Simulation summary

compound  space group  case  theory  remark  result  experimental value
trigonal Zr3NbHf2C3N3  P31m  -  SevenNet-l3i5 (machine-learned potential)  -  compression modulus 255 GPa  -
YScAlN3  P3m1  (11-20) surface, 9.5 Å film  r²SCAN  doubtful: it includes the strain energy of another functional's geometry  γ_surf 2.03 J/m^2  -
orthorhombic GeSiC  Imm2  (010) surface plane, slab thickness = 3.4 Å  GGA-PBEsol  -  average nearest-neighbor distance 1.953 Å; film thickness measured between the outermost atomic centers 5.664 Å; shortest nearest-neighbor distance 1.880 Å  -
trigonal ZrHf2Se5Te  P3m1  I at the Te position (I_Te), 1 in every 4 substituted  r²SCAN+rVV10  doubtful: it includes the strain energy of another functional's geometry  substitution energy E_sub -0.35 eV  -
cubic ordered CdSe0.25S0.75  P-43m  -  GGA-PBEsol  -  compression modulus 59 GPa  -
monoclinic SnSi2GeO8  Pm  -  PBE+D3(BJ)  -  average electron effective mass 0.30 m0  -
rhombohedral ordered GaSe0.5S0.5  R3m  two-dimensional (2D) nanosheet, 1-layer  r²SCAN+D3(BJ)  doubtful  ionisation energy 6.45 eV  -
rhombohedral Sb2STe2  R3m  two-dimensional (2D) nanosheet, 2-layer-thick film  LDA  -  computed smallest valence-to-conduction band gap at the same k-point 0.336 eV  -
Li2RhGa  F-43m  Pd substituting for Rh, 1 in 8  GGA-PBE  doubtful: it includes the strain energy of another functional's geometry  substitution energy E_sub -0.27 eV  -
HfTi3O8  Immm  neutral Ti vacancy (site 1 of 2), 36-atom cell  GGA-PBEsol  doubtful: the moment doesn't fit the electron count, so bands are partly filled on this k-mesh  net spin magnetic moment per cell 3.055 μB; highest spin moment of any atom 0.460 μB  -
Rh2CdPb3  Fmm2  (110) surface, 10.0 Å film  GGA-PBEsol  -  density of states within about 0.2 eV of the Fermi energy 0.709 states/eV per atom  -
monoclinic CrMoW2N4  Cm  (010) surface plane, slab thickness = 4.2 Å  r²SCAN  doubtful: it includes the strain energy of another functional's geometry  γ_surf 2.44 J/m^2  -
trigonal InSc2N3  P-3m1  -  HSE  -  computed energy gap 2.16 eV  -
rhombohedral LaNaOSe  R3m  (11-20) surface plane, slab thickness = 12.0 Å  r²SCAN  doubtful: it includes the strain energy of another functional's geometry  γ_surf 0.46 J/m^2  -
brookite TiO2  Pbca  -  GGA-PBE  -  mean atomic volume 11.0 Å3/atom  volume = 10.72 Å³/atom (diffraction)
bcc Fe  Im-3m  -  LDA  -  magnetic moment per atom 2.16 μ_B/atom  saturation moment per atom = 2.22 μB (bulk)
Ag3InBi2O6  C2/m  -  GGA-PBEsol  -  formation energy -0.85 eV atom⁻¹  -
SrCaPCl  P4/mmm  (110) surface, 15.2 Å film  GGA-PBEsol  -  γ_surf 0.34 J/m^2  -
tetragonal GaInB2N4  I-4  neutral In on the B site (In_B) (site 2 of 2), pure-element reservoirs, 32-atom supercell  rSCAN  doubtful: it includes the strain energy of another functional's geometry  defect formation enthalpy ΔHf 5.57 eV  -
tetragonal LaSi2NbO8  I-4m2  (100) surface plane, slab thickness = 10.3 Å  HSEsol  -  computed smallest valence-to-conduction band gap at the same k-point 3.918 eV  -
AlN  F-43m  Cd substituting for Al, 1 in 27  LAK  doubtful: it includes the strain energy of another functional's geometry  substitution energy E_sub 6.42 eV  -
Mg8S3O5  C2  -  LDA  -  average electron effective mass 0.32 m0  -
CaCu5-type Ni5Y  -  Hf at the Y position (Hf_Y), 1 in every 6 substituted  LDA  doubtful: it includes the strain energy of another functional's geometry  substitution energy E_sub 0.06 eV  -
chalcopyrite BeSiAs2  -  (110) surface plane, slab thickness = 7.5 Å  r²SCAN  -  ionisation energy 5.48 eV  -